Calculated properties

compound, space group, system, method, remark, result, measured
NbPt2SSe5, P3m1, under 3 GPa, r²SCAN+D3(BJ), -, density of states within about 0.2 eV of the Fermi level 0.308 states/eV per atom, -
Mg2SnSiAs4, I-4, (100)-plane biaxial strain: +2%, PBEsol, -, electron effective mass 0.08 electron masses, -
Ni5Cu2, Immm, -, BEEF-vdW, -, density of states within about 0.2 eV of the Fermi level 1.402 states/eV per atom; spin polarisation near the Fermi level -74.32 %; largest spin moment on one atom 0.551 μB, -
LiAgC2, P-6m2, +1.5% biaxial strain in the (0001) plane, MN15-L, -, calculated smallest direct gap 2.550 eV, -
Pb3Ti2SnO9, Cm, -, revTPSS, doubtful: it includes the strain energy of another functional's geometry, formation energy -2.03 eV per atom, -
ZrFe6P4, P-6m2, -, PBEsol, -, density of states within about 0.4 eV of the Fermi level 0.737 states/eV per atom, -
MoTe2, C2/m, -, SCAN, doubtful: it includes the strain energy of another functional's geometry, formation energy -0.26 eV per atom, "MoTe2 (P21/m): formation enthalpy = -84 kJ/mol (powder, 298.15 K, quoted from O'Hare and Hope)"
Hf2TiPd4P4, Pm, uniaxial strain ε = -1.5% along [001], r2SCAN, -, volume 16.0 Å³ per atom, -